Computed values

A two-dimensional structure of trigonal ordered InSe0.5S0.5 [P3m1, trigonal] (4 layers thick) was studied in PBE+D3, where its hole mass (harmonic mean over directions) equals 2.091 m_e.
Within DFT (PBE), the (10-10) surface of LiAuSn [P63/mmc] (8.2 Å film) is found to have a work function of 4.53 eV.
A two-dimensional structure of MoSTe was studied in PBE0@PBE (remark: doubtful), where its electron affinity equals 4.24 eV.
Within DFT (PBE), a sheet of Ga2SeS is found to have a mean distance to the nearest neighbour of 2.406 Å, a height between the outermost atoms of 4.930 Å, a lattice constant a of 3.733 Å, a lattice constant b of 6.453 Å, a mean distance from Se to its 3 nearest neighbours of 2.488 Å and a mean distance from S to its 3 nearest neighbours of 2.385 Å.
Within DFT (PBEsol), orthorhombic NbTa2Si6 [C222, orthorhombic] is found to have a density of states within about 0.4 eV of the Fermi level of 0.314 states/eV per atom.
A (11-20) film of NaBiS2 (about 8 Å thick ({110} on the underlying cubic axes)) was studied in HSE06 hybrid DFT, where its calculated band gap equals 2.50 eV.
Within DFT (PBE), a (11-20)-oriented surface of trigonal ordered Sc0.5Ga0.5N [P3m1, trigonal] (5.1 Å thick layer) is found to have an electron affinity of 2.93 eV.
V_O^0 in wurtzite CdO [P63mc, hexagonal] (36-atom supercell) was studied in DFT (PBEsol), where its mean outward shift of the defect site's first shell of neighbours equals -0.243 Å and its largest shift of a host atom equals 0.314 Å.
orthorhombic TaNb2C3 [Immm, orthorhombic] was studied in DFT (PBEsol), where its density of states within about 0.2 eV of the Fermi level equals 0.329 states/eV per atom.
Within PET-OMat-S (machine-learned potential), Au_Cu (next to 8 Cu and 4 Ni) in tetragonal CoNiCu2 [P4mm, tetragonal] (-3.6% (001) epitaxial strain, dopant fraction 1/18) is found to have a substitution energy of 0.66 eV.
Within r2SCAN meta-GGA, chalcopyrite AgInSe2 is found to have a lattice constant a of 6.148 Å, a lattice constant c of 11.88 Å, a density of 5.630 g/cm³, a mean distance to the nearest neighbour of 2.621 Å and a shortest distance between two atoms of 2.610 Å. When it is measured, a = 6.102, c = 11.69 Å (chalcopyrite, 298 K) and the density is 5.81 g/cm³ (chalcopyrite, X-ray).
Ag was studied in PBE+D3(BJ)+SOC, where its density of states within about 0.4 eV of the Fermi level equals 0.311 states/eV per atom.
AgAlTe2 [I-42d] was studied in MACE-MPA-0 (machine-learned potential), where its energy of formation equals -0.39 eV/atom.
tetragonal Ba2ZrTiO6 [P4/mmm, tetragonal] was studied in DFT (PBEsol), where its energy of mixing from BaTiO3 and BaZrO3 in the Pm-3m structure equals 9.139 meV/atom.
A neutral Ga vacancy in CuAu-ordered InGaP2 [P-4m2] (32-atom cell, from the pure elements) was studied in DFT (PBEsol) (remark: doubtful: it includes the strain energy of another functional's geometry), where its defect formation energy equals 4.43 eV.
hexagonal WSiC2 [P63mc, hexagonal] was studied in DFT (PBE), where its density of states within about 0.4 eV of the Fermi level equals 0.447 states/eV per atom.
orthorhombic TiGaSb [Fdd2, orthorhombic] was studied in DFT (PBEsol), where its volume equals 17.9 Å³/atom.
Within SevenNet-0 (machine-learned potential), a (100)-oriented surface of D022 VNi3 (7.0 Å thick layer) is found to have a surface energy of 2.32 J/m2.
Within MACE-MPA-0+D3(BJ) (machine-learned potential), monoclinic ScInAlN3 [P21/m, monoclinic] is found to have an elastic Debye temperature of 690.0 K.
Within r2SCAN meta-GGA, trigonal Hf4Nb2CN5 [P3m1, trigonal] is found to have a density of states within about 0.4 eV of the Fermi level of 0.283 states/eV per atom.
Within DFT (PBE), Si_Ge^0 (next to 1 Ir, 5 Ni and 2 Si) in monoclinic IrNi7Ge2Si6 [Pm, monoclinic] (32-atom supercell) is found to have a mean outward shift of the defect site's first shell of neighbours of -0.042 Å and a largest shift of a host atom of 0.073 Å.
Within PBE+D3(BJ), a (10-10)-oriented surface of wurtzite ZnTe [P63mc, hexagonal] (11.1 Å thick layer) is found to have a calculated smallest direct gap of 1.717 eV. In the lab, ZnTe (P63mc) shows a band gap of 2.3 eV (nanostructure, micro-photoluminescence of single nanowires at room temperature).
A (001)-oriented surface of fcc Mg (11.3 Å thick layer) was studied in DFT (PBE), where its work function equals 3.50 eV. Experiment gives Mg (P63/mmc) a work function of 3.64 eV (clean surface in vacuum).
Within DFT-LDA, H_i^0 in trigonal MoVS2Se2 [P3m1, trigonal] (24-atom supercell) is found to have a density of states within about 0.4 eV of the Fermi level of 0.303 states/eV per atom, a net spin moment of the cell of 0.004 μB and a largest spin moment on one atom of 0.002 μB.
Within optB88-vdW, a neutral Ta vacancy in TaMo3 [R-3m] (32-atom cell, Ta-rich) (remark: doubtful: it includes the strain energy of another functional's geometry) is found to have a defect formation energy of 3.40 eV.
Cu_i^0 in cubic LuNiP [F-43m, cubic] (24-atom supercell) was studied in DFT (PBEsol), where its largest shift of a host atom equals 0.106 Å.
Within DFT (PBEsol), the (101) surface of BaCo2As2 [I4/mmm] (11.0 Å film) is found to have a surface energy of 1.08 J/m2.
The (11-20) surface of InAl2Sb3 [P3m1] (4.4 Å film) was studied in PW91 (remark: doubtful: it includes the strain energy of another functional's geometry), where its surface energy equals 0.41 J/m2.
A (110)-oriented surface of cubic TiH2 (6.2 Å thick layer) was studied in BLYP (remark: doubtful: it includes the strain energy of another functional's geometry), where its surface energy equals 1.27 J/m2.
Within PBE0@PBE, a two-dimensional structure of monoclinic Bi5SbTe9 [Cm, monoclinic] (1-layer-thick film) is found to have a calculated smallest direct gap of 2.220 eV.
A (010)-oriented surface of monoclinic ordered Ga0.2Al0.8As [Cm, monoclinic] (4.0 Å thick layer) was studied in HSE06@PBE, where its calculated smallest direct gap equals 2.760 eV.
As_Se (site 7 of 7) in monoclinic ordered TiS0.25Se1.75 [Pm, monoclinic] (substitution level 1/28) was studied in DFT-LDA, where its density of states within about 0.4 eV of the Fermi level equals 0.450 states/eV per atom.